Computed values

EAM (force field) gives tetragonal zirconium trialuminide (at p = 7.5 GPa) an atomic volume of 17 Å³ per atom. In experiments on ZrAl3 (I4/mmm) at ambient pressure, the volume is 17.34 Å³/atom (diffraction).
SevenNet-0 (machine-learned potential) predicts that C2N2Nb3Ta in C2/m, no. 12 (ε_biax = +3% in the (100) plane) has an atomic volume of 11 Å³ per atom.
PBEsol gives nonacobalt octasulfide (Co9S8) in Fm-3m, no. 225 (ε_[001] = -3%, uniaxial) an atomic volume of 13 Å³ per atom. In the lab, unstrained Co9S8 (Fm-3m) shows a volume of 14.39 Å³/atom (diffraction).
PBEsol predicts that NbO6Pb2Ti in P4/mmm, no. 123 (at p = 5 GPa) has an atomic volume of 12 Å³ per atom.